DFT results

the (010) Ca3Zn surface (Cmcm) (Ca termination above 2 Ca) was studied in DFT-r2SCAN, where its WF equals 2.86 eV.
the (100) Sc2CrB6 surface (Pbam) (B termination above a half-occupied layer of B and Sc) was studied in DFT-r2SCAN, where its WF equals 4.41 eV.
Within DFT-r2SCAN, the (021) ScCoSi2 surface (Cmcm) (Sc termination above Si) is found to have a WF of 3.54 eV.
Within DFT-r2SCAN, the (100) B2 CuZn surface (Cu termination above Zn) is found to have a WF of 4.35 eV.
the (100) Ti5NbSb2 surface (P-4m2) (a half-occupied layer of Ti termination above TiNbSb) was studied in DFT-r2SCAN, where its WF equals 3.48 eV.
Within DFT-r2SCAN, the (103) AgInSbS4 surface (Imma) (S (out of 3 S) termination above Sb) is found to have a WF of 5.39 eV.
Experiment gives Ge2Sb2Te5 (metastable rock salt, Fm-3m) a work function of 5.1 eV (film, (111) face, laser photoemission). the (20-1) Ge2Sb2Te5 surface (Cm) (a half-occupied layer of Te termination above Te and Ge) was studied in r²SCAN+rVV10, where its WF equals 5.12 eV.
Within DFT-r2SCAN, the (110) surface of RuAl6 (Cmcm) (ending in Al over 2 Al) is found to have a WF of 4.32 eV.
Within DFT-r2SCAN, the (100) surface of Ni3Pt (P4/mmm) (ending in 2 Ni over NiPt) is found to have a WF of 4.26 eV.
The (111) surface of Th6Mn23-type Zr6Fe23 (Fm-3m) (ending in 3 Fe over Fe) was studied in DFT-r2SCAN, where its WF equals 3.92 eV.
The (100) surface of TiW (Amm2) (ending in TiW3 over Ti3W) was studied in DFT-r2SCAN, where its WF equals 4.79 eV.
Within DFT-r2SCAN, the (11-20) Fe2Si surface (P-62m) (Fe termination above 2 Fe) is found to have a WF of 4.30 eV.
the (110) EuSi6 surface (Cmcm) (2 Si termination above 2 Si and Eu) was studied in DFT-r2SCAN, where its WF equals 3.95 eV.
Within DFT-r2SCAN, the (100) CuZnCr4Se8 surface (F-43m) (Cu termination above 2 Se) is found to have a WF of 5.52 eV.
the (110) Zr6Rh7Al16 surface (Fm-3m) (Zr2Rh3Al8 termination above 2 Al) was studied in DFT-r2SCAN, where its WF equals 4.45 eV.
the (001) YCoGe2 surface (Cmcm) (YCoGe2 termination above YCoGe2) was studied in DFT-r2SCAN, where its WF equals 4.19 eV.